Computed values

Compound  Space group  System  Method  Remark  Result  experimental value
monoclinic indium gallium aluminum nitride InGaAl4N6  Cm, No. 8  -3% biaxial strain in the (010) plane, other dimensions held  HSE06@PBE  -  calculated band-gap energy 3.87 eV  -
InAl2Sb3  Imm2  -  PBE+D3  -  calculated band-gap energy 0.58 eV  -
monoclinic NbHfCN  P21/m, No. 11  -  RPBE  doubtful: it includes the strain energy of another functional's geometry  ΔE relative to the R3m configuration -7.959 meV/atom  -
Mg2CdZnO4  P4/mmm  -  MACE-MPA-0 (machine-learned potential)  without LO-TO splitting  ω_max(Γ) 535 cm-1  -
rock-salt cerium monoxide  -  -1% biaxial strain in the (111) plane  SevenNet-0 (machine-learned potential)  -  energy relative to the unstrained structure 1.890 meV/atom; mean in-plane normal stress in the tension-positive convention -1.940 GPa  -
monoclinic ordered Ge0.75Si0.25  C2/m, No. 12  -  GFN1-xTB (tight binding)  -  lowest zone-center optical phonon frequency (negative if imaginary) 69.95 cm-1  -
half-Heusler ScNiSb  F-43m  -  DFT-LDA  -  cell length a 5.981 angstrom; ρ_calc 6.998 g/cm^3; average nearest-neighbor distance ⟨dNN⟩ 2.590 angstrom  a = 6.076 Å (half-Heusler, MgAgAs type, 300 K, powder X-ray diffraction)
tetragonal strontium hafnium tin oxide Sr2HfSnO6  I4/m, No. 87  -  MACE-MPA-0 (machine-learned potential)  without LO-TO splitting  ω_max(Γ) 744 cm-1  -